DFT results

formula, symmetry, case, functional, remark, result, experiment
ordered In0.5Ga0.5N, P3m1, at p = 8 GPa, PBE, -, relative volume variation -4.947 %, -
Mo1 Ru1 Si4, Cmme, -, r2SCAN, -, electronic DOS in a window of about ±0.4 eV centered on the Fermi energy 0.157 states/eV per atom, -
Al1 B2 Re2, Cmmm, -, WC, -, electronic DOS in a window of about ±0.2 eV centered on the Fermi energy 0.306 states/eV per atom, -
N4 Si2 Zr1, Pm, fixed GeSi2N4 cell, PBEsol, -, mean distance to the closest neighbouring atom 1.777 angstrom; avg. NN distance at the Zr site (4 neighbors) 2.032 angstrom, -
α-cristobalite SiO2, P41212, +3.38% shear strain between [110] and [001], LDA, -, theoretical E_g^dir 5.354 eV, "unstrained SiO2 (P42/mnm): optical gap = 8.75 eV (single crystal, 290 K, optical absorption threshold)"
H12 Mo1 Pb2 Pt1, C2/m, -, PBE, doubtful, largest single-site spin moment (m_max) 1.894 Bohr magnetons, -
TaNbP2, P-6m2, -, PET-OMat-S (machine-learned potential), -, cell volume per atom 16.3 Å3/atom, -
cubic KBH4, F-43m, +1% uniaxial strain along [110], PBE, -, theoretical E_g^dir 6.399 eV, -
Al1 C1 Na3 Se1, Ima2, under biaxial strain of -1% in the (001) plane, PBEsol, -, cell volume per atom 19.7 Å3/atom, -
Mg4FeGaO7, P63/mmc, -, PBE+U, -, largest single-site spin moment (m_max) 4.330 Bohr magnetons, -
C1 Ge3 Si3 Sn1, Cm, "ε_[100] = -1%, uniaxial", PBEsol, -, maximum distance from Sn to its first-shell neighbors 2.245 angstrom; mean lateral strain ε_lat 0.225 %, -
omega-phase Ti, -, at p = 4 GPa, rev-vdW-DF2, -, lowest q = 0 optical phonon frequency ν_opt (minus sign if imaginary) 130.9 cm^-1, -
Au10 Bi1 Sn1, C2, "ε_[100] = -1.6%, uniaxial", MACE-MPA-0 (machine-learned potential), -, cell volume per atom 19.5 Å3/atom, -
Ba2RuPbO6, P4/mmm, +3.6% uniaxial strain along [100], PBEsol, -, net magnetization 0.28 μ_B/atom, -
Ir1 Ru3, Pmm2, under biaxial strain of +1.5% in the (001) plane, PET-OMat-S (machine-learned potential), -, cell volume per atom 14.2 Å3/atom, -
A-type Lu2O3, P-3m1, -, GW (G0W0@PBE), doubtful, theoretical band gap E_g 4.25 eV, Lu2O3 (Ia-3): band gap = 5.5 eV (optical edge)